Simulation summary

Q: What does DFT (LDA) give for In2Al2NSb3 in P3m1?
A: The calculated electronic band gap is 0.00 eV.

Q: What does r²SCANh give for Ag2HgSnS2Te2 in C2?
A: The calculated electronic band gap is 0.58 eV.

Q: What does RS-DDH give for GaAl2As2Sb in I-4m2 (at 1.5 GPa)?
A: The calculated minimum vertical band gap is 1.615 eV.

Task: estimate the DFT (r2SCAN) result for BaLuO2Cl in P4mm.
Answer: volume 22.3 Å3/atom

Q: What does DFT (LDA) give for ordered Sc0.5Al0.5N in R3m ((0001) biaxial strain, ε = +3%)?
A: The calculated electronic band gap is 2.84 eV.

Task: estimate the DFT (r2SCAN) result for MnCo2Ga3 in P4/mmm ((110) biaxial strain, ε = -3.6%).
Answer: min. optical phonon freq. at Γ (imag. as negative) 104.9 cm^-1

Q: What does PET-OMat-S (machine-learned potential) give for Cu2HgSnSTe2Se in Cm?
A: The bulk elastic modulus is 49 GPa.

Task: estimate the SevenNet-0 (machine-learned potential) result for HfNbNi in Ima2 (remark: without LO-TO splitting).
Answer: maximum zone-center phonon frequency (no LO-TO splitting) 243 cm^-1

Q: What does DFT (PBEsol) give for cubic double perovskite Ba2ZnWO6?
A: The volume is 13.2 Å3/atom.
When it is measured, the volume is 13.37 Å³/atom (diffraction).

Q: What does rMS-RPBEl give for Mg6Cu2Pd in P-3m1?
A: The volume is 18.0 Å3/atom.

Q: What does DFT (r2SCAN) give for Rh3NiGa2 in P-3m1 (remark: doubtful: two programs disagree under PBEsol)?
A: The spin polarization ratio near the Fermi energy is -61.04 %.

Q: What does hybrid DFT (HSE06) give for BaSrInGaAl2 in Imm2?
A: The calculated electronic band gap is 0.00 eV.

Task: estimate the DFT (r2SCAN) result for Mg3IrAu2 in P4/mmm.
Answer: N(E) within ~0.2 eV of EF 0.256 states/eV per atom

Task: estimate the OFR2 result for BaZnLa2O5 in Immm.
Answer: volume 15.4 Å3/atom
Experiment gives BaZnLa2O5 (I4/mcm) a volume of 15.37 Å³/atom (diffraction).

Q: What does rVV10 give for SnO2 in Ibam (at 6 GPa)?
A: The calculated minimum vertical band gap is 0.457 eV.
Measurements on SnO2 (P42/mnm) at ambient pressure find a band gap of 3.5 eV (approximate).

Q: What does PET-MAD-S 1.6+D3(BJ) (machine-learned potential) give for NaLi2Zr3Rh3Sn3 in Imm2?
A: The min. optical phonon freq. at Γ (imag. as negative) is 78.90 cm^-1.

Q: What does r²SCAN+rVV10 give for Cs2Pd2CoS4 in Fmmm?
A: The calculated electronic band gap is 0.57 eV.

Q: What does DFT (PBEsol) give for TeO2 in C2?
A: The min. O–1NN distance is 1.909 Å and the maximum first-shell bond length around oxygen is 2.000 Å.

Q: What does rev-vdW-DF2 give for TaO2 in P-3m1 (remark: without LO-TO splitting)?
A: The maximum zone-center phonon frequency (no LO-TO splitting) is 578 cm^-1.

Task: estimate the DFT (r2SCAN) result for ScV2N3 in Immm.
Answer: ΔEf -1.46 eV per atom

Q: What does HSEsol give for half-Heusler LuPdBi (remark: without LO-TO splitting)?
A: The maximum zone-center phonon frequency (no LO-TO splitting) is 150 cm^-1.

Task: estimate the r²SCAN0+SOC result for HgBe7S5Se3 in P3m1.
Answer: calculated electronic band gap 3.09 eV

Task: estimate the rigid-ion Morse (force field) result for high-pressure clinoenstatite (MgSiO3) ((001) biaxial strain, ε = -0.75%).
Answer: E_strain 0.636 meV atom⁻¹ and half-trace of the in-plane stress tensor (compression negative) -1.272 GPa

Task: estimate the PET-OMat-S (machine-learned potential) result for TiTaZrAl5 in P4/mmm.
Answer: ΔEf -0.34 eV per atom